DFT results

Within r2SCAN meta-GGA, the (100) surface of RuB2 in Pmmn (4.3 Å film) is found to have an E_surf of 2.86 J m⁻². Experiment gives TaC (Fm-3m) a work function of 4.38 eV. The (110) surface of cubic tantalum carbide (TaC) in F-43m (d_slab = 3.4 Å) was studied in r2SCAN+SOC, where its work function Φ equals 4.45 eV. Measurements on unstrained GaP0.5As0.5 (alloy, F-43m) find a band gap of 2.05 eV. monoclinic ordered GaP0.5As0.5 in Cm (-0.75% biaxial epitaxial strain on (11-20), i.e. {110} referred to the cubic parent cell) was studied in PBEsol+D3, where its calculated widest gap in the density of states around E_F equals 1.126 eV and its calculated ε(lowest unoccupied) − ε(highest occupied) equals 1.126 eV. Within TPSS, rhombohedral TiNbC2 in R-3m is found to have a DOS near E_F (about ±0.4 eV) of 0.319 states/eV per atom. triclinic ordered Mg0.75Zn0.25Ge0.5Si0.5N2 in P1 was studied in DFT (PBE), where its mass density equals 4.130 g cm⁻³, its avg. NN distance r_NN equals 1.868 Å, its a-axis lattice constant equals 5.134 Å, its b-axis lattice constant equals 5.409 Å, its lattice parameter c equals 6.542 Å and its mean interatomic distance between magnesium and its 4 nearest neighbouring atoms equals 2.106 Å. Within DFT (PBE), ruthenium replacing iron (Ru_Fe) in rhombohedral iron palladium (FePd) in R-3m (1/16 substitution) is found to have a DOS near E_F (about ±0.4 eV) of 1.005 states/eV per atom, a spin polarization ratio near the Fermi energy of -54.20 % and a largest local magnetic moment (spin contribution) of 3.007 Bohr magnetons. Within DFT (PBEsol), the (110) surface of tetragonal CoNiCu in I4mm (d_slab = 7.0 Å) is found to have an avg. NN distance r_NN of 2.387 Å, a film thickness (nucleus to nucleus) of 5.244 Å and a shortest interatomic distance d_min of 2.346 Å. A (0001) film of TaCo3 (about 10 Å thick) was studied in r2SCAN meta-GGA, where its work function Φ equals 4.87 eV.